VZrHf2N4 (Pmmm) by PET-OMat-S (machine-learned potential) => shear modulus (VRH average) 125.0 GPa, Young's modulus E in the Hill approximation 320.6 GPa, isotropic Poisson ratio (VRH) 0.282, polycrystalline longitudinal sound velocity 6.332 km s⁻¹, vt (polycrystal) 3.486 km s⁻¹, Debye temperature derived from elastic moduli 517.0 K
C8H9NS (P-1) by rVV10 => heat of formation -0.12 eV/atom
Hg2Mg3S5 (I-4m2), constrained to the Mg3Hg2Se5 lattice by PBEsol => C13 21.44 GPa, C33 43.59 GPa, C44 25.61 GPa, isotropic Poisson ratio (VRH) 0.233, polycrystalline longitudinal sound velocity 3.782 km s⁻¹, vt (polycrystal) 2.231 km s⁻¹
lutetium bromide (LuBr3) (P6_3/m) by HSEsol => theoretical direct gap Eg,dir 4.397 eV
VZrS3Se (Pm), [010] axis strained uniaxially by -0.75% by HSE06 => net magnetization 0.17 μB/atom
HfCu2SSe2 (C2/m) by MACE-MPA-0 (machine-learned potential) => lowest Γ-point phonon frequency excluding acoustic modes (imaginary reported as negative) 43.94 1/cm
Al4CuCo5 (P4/mmm), pressurized to 10 GPa by LDA => theoretical E_gap 0.00 eV
SnZn2Co2Ge (Amm2) by PBEsol => near-Fermi-level density of states (DOS, window half-width ≈ 0.2 eV) 0.645 states/eV per atom
GaInB2N4 (P3m1) by PBEsol => effective mass of electrons 0.29 m0
AcLaBa2O4Br2 (Amm2) by PBEsol => atomic volume 23.9 Å3/atom
Pb3MgSe4 (R-3m) by r2SCAN => hole eff. mass (directional harmonic avg.) 0.176 m0
cesium hexafluorobromate (CsBrF6) (R-3m) by optB88-vdW (remark: doubtful) => hole eff. mass (directional harmonic avg.) 4.716 m0
Cu2CoMo (P4/mmm) by MACE-MPA-0 (machine-learned potential) => heat of formation 0.33 eV/atom
Ta5Nb3N6 (C2/m) by HSE06 => heat of formation -1.05 eV/atom
Fe2Ca3O6 (R-3c) by MACE-MPA-0 (machine-learned potential) => bulk modulus K 117 GPa
Hg3Zn3Se5Te (C2/m) by HSE06 => near-Fermi-level density of states (DOS, window half-width ≈ 0.4 eV) 0.166 states/eV per atom
BiSbTe2O7 (C2/c) by HSE06 => atomic volume 17.2 Å3/atom
Ga3SbAs4 (P3m1) by PBEsol => atomic volume 25.1 Å3/atom
B3 magnesium telluride, under biaxial strain of +1% in the (110) plane, other dimensions fixed by GW (G₀W₀@PBE) => theoretical E_gap 3.57 eV; vs measured: unstrained MgTe (zincblende, F-43m): band gap = 3.4 eV (direct, low temperature)
Cu2Al2SSe3 (P1) by PBEsol => atomic volume 20.4 Å3/atom
NiLuLiGe (F-43m) by optB86b-vdW => effective mass of electrons 0.53 m0
GaHf4S8 (F-43m) by optB86b-vdW (remark: doubtful: it includes the strain energy of another functional's geometry) => heat of formation -1.55 eV/atom
InAuGeSe2S2 (C2), [100] axis strained uniaxially by +0.8% by PBEsol => atomic volume 23.8 Å3/atom
Ni2In-type NiMnSi by PBEsol => density ρ 7.058 g/cm3, average distance from each atom to its closest neighbor 2.345 Å, cell length a 3.907 Å, c 5.045 Å, mean bond length between the Si site and its 11 nearest neighbours 2.483 Å; vs measured: a = 4.04, c = 5.38 Å (hexagonal Ni2In type, 1273 K)
Au2NiCo3Mn2N (Fmm2), -1.5% (001) biaxial strain by MACE-MPA-0 (machine-learned potential) => energy difference ΔE with respect to the unstrained lattice 4.105 meV per atom, avg. in-plane stress (+ = tension) -3.680 GPa
VCuIn2S4 (Amm2) by r2SCAN => atomic volume 22.6 Å3/atom
BiScO4 (Cmmm) by HSE06 => cell length a 6.709 Å, unit cell dimension b 6.979 Å, c 3.264 Å, density ρ 6.910 g/cm3, average distance from each atom to its closest neighbor 2.076 Å, distance from oxygen to the closest atom in its first coordination shell 2.043 Å
Hf2La2O5Se2 (I4/mmm) by HSE06 => theoretical E_gap 2.82 eV
HgBr2 (Cmc21), at 3 GPa by optB88-vdW => atomic volume 26.3 Å3/atom; vs measured: HgBr2 (Cmc21) at ambient pressure: volume = 32.73 Å³/atom (diffraction)
Al6Zn6LuY2 (Fmmm) by PET-OMat-S (machine-learned potential) => shear modulus (VRH average) 44.12 GPa, Young's modulus E in the Hill approximation 111.8 GPa, isotropic Poisson ratio (VRH) 0.267, polycrystalline longitudinal sound velocity 5.043 km s⁻¹, vt (polycrystal) 2.842 km s⁻¹, Debye temperature derived from elastic moduli 356.7 K
Al4RhIr3 (P2/m) by r2SCAN => density ρ 11.85 g/cm3, average distance from each atom to its closest neighbor 2.569 Å, cell length a 4.276 Å, unit cell dimension b 2.915 Å, c 9.025 Å, lattice parameter β (conventional cell) 101.2 deg
AuMgCl3 (R-3) by HSE06 => atomic volume 24.7 Å3/atom